Calculated properties

PBEsol predicts that InCu$_{2}$Ag [P3m1, No. 156] has a theoretical bandgap of 0.0 eV. r²SCAN predicts that La2AuZn [P4/mmm] (+0.8% biaxial strain in the (001) plane) has a DOS within ~0.2 eV of E$_{F}$ of 0.806 states/eV per atom. LDA predicts that Cd$_{2}$SnSe$_{3}$ [I4/mmm, No. 139] has a DOS within ~0.2 eV of E$_{F}$ of 0.181 states/eV per atom. PBEsol gives VZr$_{3}$O$_{8}$ [Pm$\bar{3}$m, No. 221] an enthalpy of formation of -3.1 eV/atom. rev-vdW-DF2 gives CdI2-type HfSe$_{2}$ (remark: without LO-TO splitting) a highest-frequency Γ mode without LO–TO splitting of 213 cm^-1. PET-OMat-S (machine-learned potential) gives ZnReS4 [P2/m] a bulk modulus B of 97 GPa. HSE06@PBE predicts that B1 CsCl (uniaxially strained by +1% along [111]) has a theoretical bandgap of 6.3 eV. When unstrained CsCl (CsCl type, Pm-3m) is measured, the band gap is 8.3 eV (mostly low-temperature values). PBE gives NbPbO$_{3}$ [Pm$\bar{3}$m, No. 221] an enthalpy of formation of -2.0 eV/atom. HSE06@PBE predicts that ZnCd$_{2}$Se$_{3}$ [I$\bar{4}$m2, No. 119] has a theoretical E$_{g}$^dir of 1.428 eV. Experiment gives ZnCd2Se3 (alloy, P63mc) a band gap of 1.99 eV (295 K, photoluminescence). PBEsol gives Ga$_{2}$InP$_{2}$As [Imm2, No. 44] (uniaxial [100] strain of +2.4%, laterally clamped) a strain energy of 5.027 meV per atom and a stress along the uniaxial loading direction (positive for tension) of 3.032 GPa. r2SCAN+rVV10 predicts that GeSb$_{2}$S$_{2}$Te$_{2}$ [R3m, No. 160] (remark: doubtful: it includes the strain energy of another functional's geometry) has an enthalpy of formation of 0.0 eV/atom. vdW-DF-cx gives Mo4SSe4Te3 [P3m1] (+3% biaxial strain in the (0001) plane, other dimensions held) a theoretical bandgap of 0.0 eV.